## rock-salt LiF
PBE0 results
remark: of the electrons alone, at long wavelengths
refractive index: 1.40
birefringence: 0.000
expt.: refractive index = 1.392 (single crystal, average index)

## Cd12Ge17B8O58 [P-4, No. 81]
vdW-DF2 results
lattice constant a: 15.417 Å
lattice constant c: 4.839 Å
expt.: a = 14.928, c = 4.697 Å (293 K, diffraction)

## type-I clathrate K4Si23
BEEF-vdW results
longitudinal speed of sound: 7.66 km/s
transverse speed of sound: 4.68 km/s
Debye temperature: 562 K
expt.: Debye temperature = 577 K (type-I clathrate)

## GaMo4S8 [F-43m, No. 216], on the r2SCAN structure
G0W0 from HSE06 with spin-orbit coupling results
calculated band gap: 0.86 eV

## cubic Y2O3 [Ia-3]
rev-vdW-DF2 results
bulk modulus: 144 GPa
expt.: bulk modulus = 147 GPa (C-type cubic bixbyite, powder, high-pressure XRD)

## BaMgF4 [Cmc21, No. 36]
HSE06+D3 results
remark: of the electrons alone, at long wavelengths
refractive index: 1.48
birefringence: 0.0287
expt.: refractive index = 1.4674 (single crystal, greatest principal value)

## BiMg2VO6 [Pnma, No. 62]
DFT-r2SCAN results
static permittivity: 12.1

## K2EuGeSe5 [P21/c, No. 14], on the r2SCAN+rVV10 structure
CAM-B3LYP results
calculated band gap: 4.64 eV
expt.: band gap = 1.84 eV (monoclinic)

## Ba2B10O17 [P-1, No. 2]
r2SCAN+D3 results
lattice constant a: 6.705 Å
lattice constant b: 9.817 Å
lattice constant c: 9.968 Å
cell angle α: 77.09 degrees
cell angle β: 83.46 degrees
cell angle γ: 73.69 degrees

## rock-salt RbF [Fm-3m]
PET-MAD (a learned potential that was trained on r2SCAN), at its own relaxed structure and not DFT's results
volume: 22.2 Å³ per atom
expt.: volume = 22.43 Å³/atom (diffraction)

## hcp Ru
DFT (LDA) results
bulk modulus: 369 GPa
expt.: bulk modulus = 320.8 GPa (298 K, isothermal)

## Co3Al2Si3O12 garnet
DFT-r2SCAN results
lattice constant a: 11.437 Å
expt.: a = 11.459 Å (diffraction)

## LuMnO3 [P63cm]
r2SCAN0 results
elastic constant C33: 383 GPa
elastic constant C44: 116 GPa
elastic constant C66: 63.4 GPa

## Bi2ZnB2O7 [Pba2, No. 32], on the r2SCAN structure
GLLB-SC results
calculated band gap: 4.68 eV
expt.: Bi2ZnB2O7 (phase not stated): band gap = 3.03 eV

## SiP2O7 [Pa-3]
PBE+D3 results
remark: the highest of several
LO phonon at Γ: 1305 cm⁻¹

## kagome-staircase Ni3V2O8
r2SCAN+D3 results
elastic constant C33: 248 GPa
elastic constant C44: 65.7 GPa
elastic constant C66: 71.0 GPa